crystal & symmetry & measured & method & theoretical bandgap [eV] \\
\hline
monoclinic Ba$_{15}$LuHf$_{16}$O$_{48}$ & Cm & - & r2SCAN0 & 0.00 \\
half-Heusler YPdBi & F-43m & band gap 0.1 eV (4.6 K, scanning tunnelling spectroscopy) & DFT-HSE06 & 0.31 \\
ZrPt6Sn & P4/mmm & - & r2SCAN+rVV10 & 0.00 \\
La3Al5O12 & Ia-3d & - & DFT-r2SCAN & 4.12 \\
calcite-type MgCO$_{3}$ & - & - & GW (G0W0@r2SCAN) & 9.15 \\
monoclinic Sr$_{7}$W$_{4}$O$_{19}$ & C2/m & - & DFT-HSE06 & 4.22 \\
K2Na2OBr2 & I4/mmm & - & DFT-HSE06 & 3.29 \\
tetragonal Rb$_{3}$TaO$_{4}$ & I-42m & - & DFT-r2SCAN & 3.95 \\
monoclinic Cd$_{2}$TeO$_{5}$ & C2/c & - & DD-RSH-CAM with spin-orbit coupling & 3.46 \\
monoclinic MgBe$_{2}$Te$_{3}$ & Cc & - & G0W0 with spin-orbit coupling & 3.09 \\
monoclinic LaSc$_{7}$In$_{8}$Se$_{16}$ & C2/m & - & HSEsol & 0.47 \\
cubic La$_{2}$C & Fd-3m & - & DFT-r2SCAN & 0.00 \\
C6H6ON2S2 & P21 & - & DFT-HSE06 & 2.65 \\
Pb2Bi2Se5 & P-3m1 & - & DFT-HSE06 & 0.92 \\
tetragonal Hg$_{5}$Te$_{4}$S & I-4 & - & DFT-HSE06 & 0.00 \\
hexagonal BaGa$_{2}$O$_{4}$ & P6$_{3}$ & - & DFT-HSE06 & 4.84 \\
kutnohorite CaMn(CO$_{3}$)$_{2}$ & - & - & DFT-HSE06 & 5.45 \\
monoclinic Cu$_{2}$MgIn$_{2}$S$_{5}$ & Cm & - & DD-r2SCANH with spin-orbit coupling & 1.37 \\
triclinic Ag$_{8}$Cd$_{15}$Ga$_{8}$GeS$_{32}$ & P1 & - & r2SCANh & 1.72 \\
β-SnSe & Cmcm & SnSe (B29, Pnma): band gap 0.88 eV & G0W0 with spin-orbit coupling & 0.62 \\
Zn2TeSe & P-4m2 & ZnSe0.5Te0.5 (alloy, F-43m): band gap 2.3 eV & DFT-HSE06 & 1.99 \\
Mg2Zr3O8 & C2/m & - & DFT-HSE06 & 5.45 \\
orthorhombic PbBi$_{2}$S$_{4}$ & Pnma & - & DFT-r2SCAN & 1.26 \\
monoclinic Ag$_{2}$HgSiSe$_{3}$S & Cm & - & G0W0 with spin-orbit coupling & 1.28 \\